Simulation summary

Crystal & Symmetry & System & Theory & Remark & Result & experimental value \\
\hline
orthorhombic Ga₂AlInAs₄ & Amm2, No. 38 & - & hybrid DFT (HSE06) & - & volume 24.3 Å³/atom & - \\
cubic ZnPbRb₂F₆ & Fm3̄m, No. 225 & - & mTASK & - & theoretical band gap 6.15 eV & - \\
Mg4ZnS5 & I-4m2 & - & PET-OMat-S (machine-learned potential) & - & volume 22.5 Å³/atom & - \\
KVBr6 & F-43m & - & vdW-DF3-opt1 & - & volume 31.0 Å³/atom & - \\
tetragonal Zn₃Zr₄Ta & P4/mmm, No. 123 & - & PET-OMat-S (machine-learned potential) & - & lowest optical phonon at the zone centre (negative if imaginary) 65.56 cm⁻¹ & - \\
rhombohedral CuCo₃NbTa & R3m, No. 160 & (0001) in-plane biaxial strain of +3%, no out-of-plane cell relaxation & DFT (r2SCAN) & without LO-TO splitting & highest zone-center phonon frequency 357 cm-1 & - \\
W2NiAl3 & R-3m & - & DFT (r2SCAN) & without LO-TO splitting & highest zone-center phonon frequency 608 cm-1 & - \\
tetragonal Hg₂Mg₂SeTe₃ & P4̄m2, No. 115 & - & r2SCAN+rVV10 & - & hole mass (harmonic mean over directions) 0.255 m_e & - \\
orthorhombic CaSe₃ & Aea2, No. 41 & - & MACE-MPA-0 (machine-learned potential) & - & formation energy -0.87 eV/atom & - \\
RhCu7 & Fm-3m & - & DFT (r2SCAN) & - & volume 11.8 Å³/atom & - \\
tetragonal Ga₅RuHf & P4/mmm, No. 123 & - & hybrid DFT (HSE06) & - & theoretical band gap 0.00 eV & - \\
rhombohedral Zn₂CdMg₂O₅ & R3m, No. 160 & - & hybrid DFT (HSE06) & - & mean electron effective mass 0.31 m_e & - \\
monoclinic niobium diphosphide (NbP₂) & C2/m, No. 12 & - & DFT (r2SCAN) & - & lowest optical phonon at the zone centre (negative if imaginary) 173.7 cm⁻¹ & - \\
tetragonal Ti₂BiLiO₆ & P4mm, No. 99 & - & DFT (r2SCAN) & - & lowest optical phonon at the zone centre (negative if imaginary) 64.76 cm⁻¹; mean electronic relative permittivity 4.773; long-wavelength refractive index (mean over directions) 2.185; birefringence (extraordinary less ordinary index) -0.033 & - \\
orthorhombic W₃Ta & Immm, No. 71 & - & DFT-PBEsol & - & bulk modulus 294 GPa & - \\
rhombohedral BiSrCdAsO₆ & R3, No. 146 & - & hybrid DFT (HSE06) & - & theoretical smallest direct gap 3.840 eV & - \\
monoclinic Pb₅S₃Se₂ & C2/m, No. 12 & - & DFT (r2SCAN) & - & volume 27.8 Å³/atom & - \\
orthorhombic Al₂GaN₃ & Immm, No. 71 & - & DFT (r2SCAN) & - & theoretical band gap 3.40 eV & Al2GaN3 (alloy, P63mc): band gap = 4.87 eV (film, optical transmittance and reflectance) \\
L10 PtCo & - & - & LDA+SOC & - & net magnetic moment 1.05 μB/atom & net moment = 1.2 μB/atom \\
LiRhS2 & P-3m1 & - & r2SCAN+D3(BJ)-ATM & without LO-TO splitting & highest zone-center phonon frequency 329 cm-1 & - \\
monoclinic Ga₂InY₃La₃Ge₃ & C2, No. 5 & biaxial ε_∥ = +3%, (001) plane & HISS & - & density of states within about 0.4 eV of the Fermi level 0.561 states/eV per atom; energy relative to the unstrained cell 20.93 meV/atom; mean in-plane stress, positive in tension 4.002 GPa & - \\
Cu2ZnSiS4 & Pmn21 & +1.5% uniaxial strain along [001] & DFT (r2SCAN) & without LO-TO splitting & highest zone-center phonon frequency 514 cm-1 & - \\
CsRbHOCl & P1 & +0.75% biaxial strain in the (001) plane & GAM & without LO-TO splitting & highest zone-center phonon frequency 3864 cm-1 & - \\
FeCoS2 & P-4m2 & - & rVV10 & - & volume 16.2 Å³/atom & - \\